Calculated properties

bcc elemental silver was studied in EAM (force field), where its cell volume per atom equals 17.7 Å³ per atom. In the lab, Ag (Fm-3m) shows a volume of 16.87 Å³/atom (diffraction). Within PET-OMat-S (machine-learned potential), the Ir-Co compound Ir3Co7 (space group No. 156) is found to have a cell volume per atom of 12.3 Å³ per atom. Within PET-MAD-S 1.6 (machine-learned potential), KScHg2F8 (potassium scandium mercury fluoride) (space group No. 8) is found to have a cell volume per atom of 20.5 Å³ per atom. Within PET-OMAD-S+D3(BJ) (machine-learned potential), alpha-Si3N4 (space group P31c) is found to have a cell volume per atom of 10.4 Å³ per atom. In the lab, it shows a volume of 10.49 Å³/atom (diffraction). ordered Ta0.75Nb0.25C (space group No. 65) was studied in PET-OMat-S (machine-learned potential), where its cell volume per atom equals 11.3 Å³ per atom. zinc-blende InP (space group F-43m) was studied in Vashishta (force field), where its cell volume per atom equals 25.3 Å³ per atom. Experimentally, it has a volume of 25.41 Å³/atom (diffraction). Within PET-MAD-S 1.6+D3(BJ) (machine-learned potential), Ga2AlB3N6 (space group Amm2) (at 3 GPa) is found to have a cell volume per atom of 10.8 Å³ per atom. GeHfO4 (space group Cmmm) (-0.8% uniaxial strain along [001]) was studied in SevenNet-l3i5 (machine-learned potential), where its cell volume per atom equals 11.2 Å³ per atom. When unstrained GeHfO4 (I41/a) is measured, the volume is 10.34 Å³/atom (diffraction). Within DFT (PBE), Fe3Al7Ge3 (iron aluminum germanide) (space group No. 194) is found to have a cell volume per atom of 14.4 Å³ per atom. L10 PtV was studied in DFT (PBEsol), where its cell volume per atom equals 13.8 Å³ per atom. Measurements on it find a volume of 14.08 Å³/atom (diffraction). CaCeFe2O6 (space group R32) (at 2 GPa) was studied in PET-OMat-S (machine-learned potential), where its cell volume per atom equals 11.7 Å³ per atom. Within DFT (PBE), the Mn-Fe-Ni compound Mn6FeNi (space group No. 200) (remark: doubtful) is found to have a cell volume per atom of 10.7 Å³ per atom.